Computed values

CoPtCu5 (Cm, #8), +1% biaxial strain in the (001) plane / PBEsol / a-axis lattice constant: 11.06 Å / b-axis lattice constant: 2.637 Å / c lattice constant: 6.194 Å / density: 11.31 g cm⁻³ / mean distance to the closest neighbouring atom: 2.485 Å / minimum first-shell distance around Pt: 2.531 Å
Ni3Au2Zn3 (P-4m2, #115), +0.75% uniaxial strain along [001] / r2SCAN / a-axis lattice constant: 3.741 Å / c lattice constant: 7.583 Å / density: 11.99 g cm⁻³ / mean distance to the closest neighbouring atom: 2.626 Å / minimum first-shell distance around Au: 2.617 Å / maximum first-shell Au–neighbour separation r_max: 2.710 Å
HgGa4As4S (R3m, #160) / r2SCAN / a-axis lattice constant: 4.025 Å / c lattice constant: 49.86 Å / density: 5.779 g cm⁻³ / mean distance to the closest neighbouring atom: 2.431 Å
MnCo3Ga2 (P-3m1, #164), +1.2% uniaxial strain along [1-100] / r2SCAN / a-axis lattice constant: 4.058 Å / c lattice constant: 9.882 Å / density: 8.827 g cm⁻³ / mean distance to the closest neighbouring atom: 2.431 Å / minimum first-shell distance around Co: 2.404 Å / maximum first-shell Co–neighbour separation r_max: 2.881 Å
ordered ZrIrSi0.75Ge0.25 (Pm, #6), -4.5% uniaxial strain along [100] / r2SCAN / a-axis lattice constant: 6.283 Å / b-axis lattice constant: 4.042 Å / c lattice constant: 7.519 Å / density: 11.22 g cm⁻³ / mean distance to the closest neighbouring atom: 2.544 Å / minimum first-shell distance around Ge: 2.492 Å
CoPd2PtSe6 (R-3, #148) / r2SCAN / a-axis lattice constant: 6.369 Å / c lattice constant: 16.64 Å / density: 8.018 g cm⁻³ / mean distance to the closest neighbouring atom: 2.447 Å
MoB-type WB, at 10 GPa / r2SCAN / a-axis lattice constant: 3.105 Å / c lattice constant: 16.76 Å / density: 16.00 g cm⁻³ / mean distance to the closest neighbouring atom: 2.086 Å / average of the 7 shortest interatomic distances from the W site: 2.330 Å [experiment: WB (tetragonal, I41/amd) at ambient pressure: density 16 g/cm³ (X-ray density); WB (α, MoB type, I41/amd) at ambient pressure: a = 3.115, c = 16.93 Å]
ordered Mg1.5Zn0.5PbS2Se (P1, #1), -0.75% biaxial strain in the (001) plane / HSE06 / a-axis lattice constant: 6.405 Å / b-axis lattice constant: 7.401 Å / c lattice constant: 7.617 Å / density: 4.405 g cm⁻³ / mean distance to the closest neighbouring atom: 2.494 Å / minimum first-shell distance around Mg: 2.412 Å
Cu6SnMoS8 (F-43m), at 6 GPa / HSE06 / a-axis lattice constant: 10.57 Å / density: 4.790 g cm⁻³ / mean distance to the closest neighbouring atom: 2.254 Å / minimum first-shell distance around S: 2.234 Å / maximum first-shell S–neighbour separation r_max: 2.375 Å / ΔV/V0: -8.176 % [experiment: Cu6SnMoS8 (hemusite) at ambient pressure: density 4.469 g/cm³ (calculated from X-ray cell)]
ordered PbGe0.4Sn0.6 (Imm2, #44), +1% biaxial strain in the (010) plane / r2SCAN / a-axis lattice constant: 4.669 Å / b-axis lattice constant: 4.612 Å / c lattice constant: 33.71 Å / density: 7.032 g cm⁻³ / mean distance to the closest neighbouring atom: 2.829 Å / minimum first-shell distance around Sn: 2.740 Å
Ge2N2O (Cmc2_1, #36) / HSE06 / a-axis lattice constant: 9.350 Å / b-axis lattice constant: 5.784 Å / c lattice constant: 5.127 Å / density: 4.534 g cm⁻³ / mean distance to the closest neighbouring atom: 1.778 Å / minimum first-shell distance around N: 1.818 Å [experiment: a = 9.312, b = 5.755, c = 5.105 Å (time-of-flight neutron diffraction, on the paper's own axes)]
C16H10HgN4O2 (P-1) / rVV10 / a-axis lattice constant: 4.592 Å / b-axis lattice constant: 7.355 Å / c lattice constant: 10.76 Å / density: 2.399 g cm⁻³ / mean distance to the closest neighbouring atom: 1.207 Å [experiment: a = 4.555, b = 7.537, c = 10.635 Å (single crystal, 85 K, single-crystal X-ray diffraction, on the paper's own axes)]
ordered MgAs0.5P3.5 (P1, #1), -2% uniaxial strain along [001] / HSE06 / a-axis lattice constant: 5.157 Å / b-axis lattice constant: 5.219 Å / c lattice constant: 7.436 Å / density: 2.856 g cm⁻³ / mean distance to the closest neighbouring atom: 2.268 Å / minimum first-shell distance around Mg: 2.586 Å
Al2B3N5 (I-4m2) / r2SCAN / a-axis lattice constant: 2.744 Å / c lattice constant: 20.08 Å / density: 3.436 g cm⁻³ / mean distance to the closest neighbouring atom: 1.683 Å
ordered HgGe0.5Si0.5P2 (I-4, #82) / r2SCAN / a-axis lattice constant: 5.691 Å / c lattice constant: 10.75 Å / density: 5.971 g cm⁻³ / mean distance to the closest neighbouring atom: 2.341 Å
LaPdMnGe2 (I-4m2, #119), spins parallel / PBEsol / a-axis lattice constant: 4.238 Å / c lattice constant: 10.40 Å / density: 7.919 g cm⁻³ / mean distance to the closest neighbouring atom: 2.654 Å